compound; symmetry; case; functional; remark; result; lab value
TaNb3N4; Imm2; -; revPBE; -; density of states within about 0.2 eV of the Fermi energy 0.085 states/eV per atom; -
Li2TaNbO6; R-3; under biaxial strain of +2.4% in the (0001) plane; PBE0@PBE; -; calculated E_g 5.31 eV; -
MgZn3O4; Cm; +5.4% shear strain between [010] and [100]; rigid-ion Morse (force field); -; "strain energy E_s 4.292 meV per atom; shear stress σ_s 2.179 GPa"; -
InGa5P6; Cm; -; GFN1-xTB (tight binding); -; volume per atom 22.9 Å³ per atom; -
Pt2RhCu9; P4/mmm; -; GGA-PBEsol; -; "volumetric mass density 11.98 g/cc; average nearest-neighbor distance 2.584 Å; lattice parameter a 3.666 Å; lattice constant c 10.99 Å; mean distance between the rhodium site and the 12 closest atoms 2.582 Å"; -
LuAlHfO5; Amm2; -; r²SCAN; -; hole effective mass (harmonic mean over directions) 1.846 m_0; -
GaP; R-3m; +2% (11-20) biaxial strain, out-of-plane dimension fixed; GGA-PBEsol; doubtful; "average electronic part of the relative permittivity 13.12; polarization-averaged long-wavelength refractive index 3.622"; "unstrained GaP (F-43m): electronic permittivity 9.11 (300 K); unstrained GaP (zincblende, F-43m): refractive index 3.452 (about 540-590 nm where possible)"
MnPt; P4/mmm; -; GGA-PBE; -; "volumetric mass density 14.21 g/cc; average nearest-neighbor distance 2.719 Å; lattice parameter a 2.800 Å; lattice constant c 3.728 Å; mean distance between the platinum site and the 12 closest atoms 2.746 Å"; a = 2.83, c = 3.66 Å (diffraction)
HfSiC2; P3m1; -; r²SCAN; -; electron band mass 0.77 m_0; -
PbMnI4; R-3m; under biaxial strain of +1% in the (0001) plane; LDA+U; -; maximum site-projected spin moment 4.555 Bohr magnetons; -
TiN; -; ε_[001] = -1.5%, uniaxial; LDA; -; "density of states within about 0.2 eV of the Fermi energy 0.385 states/eV per atom; average v_F 7.566 10⁵ m/s; strain energy E_s 4.553 meV per atom; longitudinal stress in uniaxial tension (+) or compression (−) -10.98 GPa"; -
AlBAs2; Cm; under biaxial strain of +0.5% in the (001) plane; PET-MAD-S 1.6 (machine-learned potential); -; volume per atom 19.5 Å³ per atom; -
InGa5P3As3; Cm; under biaxial strain of -2.25% in the (001) plane; GFN1-xTB (tight binding); -; "strain energy E_s 8.919 meV per atom; mean biaxial stress (tension positive) -2.788 GPa"; -
SiSn; P6_3/mmc; -; LDA; -; volume per atom 21.8 Å³ per atom; -
Cd3HgSe4; R-3m; -; r²SCAN; -; "volumetric mass density 7.641 g/cc; average nearest-neighbor distance 2.844 Å; lattice parameter a 4.031 Å; lattice constant c 39.56 Å; mean distance between the cadmium site and the 6 closest atoms 2.843 Å"; -
Mg2SSe; Cm; -; vdW-DF-C09; -; volume per atom 24.8 Å³ per atom; -